formula; space group; system; theory; remark; result; experiment
ordered In₀.₄Al₀.₆P; R3m, #160; -; GFN1-xTB (tight binding); -; mean atomic volume 23.4 Å3/atom; -
Ba2Ag4InSi3; P-4m2; -; GGA-PBEsol; -; lowest zone-centre optic mode frequency (negative when imaginary) 53.06 cm^-1; -
GaCoRuTa; F4̄3m, #216; -; HSE; -; "mean density of states in a window of roughly ±0.2 eV centred on E_F 0.241 states/eV per atom; spin polarization near the Fermi level 99.90 %; largest atomic spin magnetic moment 1.487 μ_B"; -
wolframite-type TaInO₄; -; -; GGA-PBEsol; -; "unit-cell edge length a 4.841 Å; lattice parameter b 5.808 Å; unit-cell parameter c 5.169 Å; density 8.223 g/cm³; nearest-neighbor distance averaged over all atoms 1.967 Å; angle between the a and c axes of the conventional cell 91.27 degrees"; a = 4.832 Å (powder XRD, on the paper's own axes)
AlB4N5; Imm2; -; mTASK; -; median energy of optical transitions 13.54 eV; -
In2Sc3Ga2N7; I4mm; -; MACE-MPA-0 (machine-learned potential); without LO-TO splitting; top zone-centre optical mode 643 cm^-1; -
ordered ZnSe₀.₂Te₀.₈; I4̄, #82; -; LDA; -; calculated direct band gap 1.271 eV; -
CuPt₆Co₄Fe; Pmm2, #25; -; vdW-DF2; -; "mean density of states in a window of roughly ±0.4 eV centred on E_F 1.119 states/eV per atom; spin polarization near the Fermi level -41.90 %; largest atomic spin magnetic moment 2.737 μ_B"; -
InScLa₂O₆; P2₁/c, #14; at 6 GPa; HSE; -; calculated direct band gap 5.528 eV; -
AgAuLu; I4mm, #107; -; HSE; -; "elastic stiffness coefficient c13 67.13 GPa; elastic stiffness coefficient c33 182.8 GPa; elastic stiffness coefficient c44 43.42 GPa; isotropic Poisson ratio (VRH) 0.306; longitudinal sound velocity v_l (polycrystalline) 3.421 km/s; transverse wave speed c_T in a polycrystalline solid 1.807 km/s"; -
Cd2Be2SSe3; P3m1; -; GGA-PBEsol; -; "elastic stiffness coefficient c13 41.98 GPa; elastic stiffness coefficient c33 150.0 GPa; elastic stiffness coefficient c44 16.12 GPa; isotropic Poisson ratio (VRH) 0.338; longitudinal sound velocity v_l (polycrystalline) 4.337 km/s; transverse wave speed c_T in a polycrystalline solid 2.147 km/s"; -
MgHfYAg; P4mm; -; HSE; doubtful: it includes the strain energy of another functional's geometry; heat of formation -0.03 eV/atom; -
La₅CdS₈; I4̄, #82; -; GGA-PBEsol; -; lowest zone-centre optic mode frequency (negative when imaginary) 34.65 cm^-1; -
Zr6TiV3Ag2; I4mm; -; r²SCAN; doubtful; net spin moment 0.38 Bohr magnetons per atom; -
Nb2Co4Si3; P-3m1; on the lattice of Nb2Co4Al3; LDA; doubtful: this method may have relaxed the cell to another structure than the given one; net spin moment 0.11 Bohr magnetons per atom; -
SnSbSe₂; P2₁/m, #11; -0.5% biaxial strain in the (001) plane; r²SCAN; -; "unit-cell edge length a 5.032 Å; lattice parameter b 4.095 Å; unit-cell parameter c 11.26 Å; density 5.707 g/cm³; nearest-neighbor distance averaged over all atoms 2.652 Å; minimum first-shell distance around Sn 2.733 Å"; -
RhRuSr₂O₆; R3̄, #148; -; HSEsol; -; calculated band gap E_g 1.24 eV; -
ZnCu₂Ca₂O₂S₂; I4/mmm, #139; -; r²SCAN; -; electron effective mass 0.26 m0; -
Ag₃AsS₄; Pmn2₁, #31; -; GGA-PBEsol; doubtful: the gap is so narrow that the bands may be inverted; electron effective mass 0.08 m0; -
C10HgMn2O10; P-1; +3% biaxial strain in the (010) plane; GW (G₀W₀@r²SCAN); -; calculated band gap E_g 4.55 eV; -
InAu₃Sb₂; Cmcm, #63; -; CHGNet 0.3.0 (machine-learned potential); -; mean atomic volume 23.9 Å3/atom; -
As₅P₃; P1, #1; P1 order with 42% unlike pairs; r²SCAN+D3(BJ); -; total energy with respect to the P1 configuration with 75% unlike-atom pairs -11.69 meV per atom; -
SnHf₄C₃; P6₃/mmc, #194; -; HSE; -; calculated band gap E_g 0.00 eV; -
Sc3WHf3N8; R-3m; -; GGA-PBEsol; -; heat of formation -1.76 eV/atom; -
ordered W₀.₇₅Mo₀.₂₅O₃; I4mm, #107; at 3 GPa; mTASK; doubtful; harmonic mean of the directional hole effective masses 1.514 m0; -
Ag₅Mg₅SrBa; Pmmm, #47; -; GGA-PBEsol; -; mean atomic volume 23.3 Å3/atom; -
SrKAs; P4/nmm, #129; -; AM05; -; harmonic mean of the directional hole effective masses 0.884 m0; -
SnCa₂O₄; Pbam, #55; +3% biaxial strain in the (010) plane; HSEsol; -; calculated band gap E_g 4.03 eV; unstrained SnCa2O4 (Pbam): band gap 5.05 eV
Ag₂Nb; Immm, #71; -; GGA-PBEsol; -; "mean density of states in a window of roughly ±0.2 eV centred on E_F 0.551 states/eV per atom; G_VRH 39.62 GPa; modulus of elasticity (Hill average) 109.7 GPa; isotropic Poisson ratio (VRH) 0.384; longitudinal sound velocity v_l (polycrystalline) 4.543 km/s; transverse wave speed c_T in a polycrystalline solid 1.970 km/s"; -
CSi₇; P4̄m2, #115; -; GGA-PBEsol; without LO-TO splitting; top zone-centre optical mode 569 cm^-1; -
ZnSnSe₂; -; two-dimensional structure, +2.4% biaxial strain in its plane; HSE06@PBE; doubtful; ionization potential (IP) 5.89 eV; -
YGe₃; Cmcm, #63; at 6 GPa; GGA-PBEsol; -; calculated band gap E_g 0.00 eV; -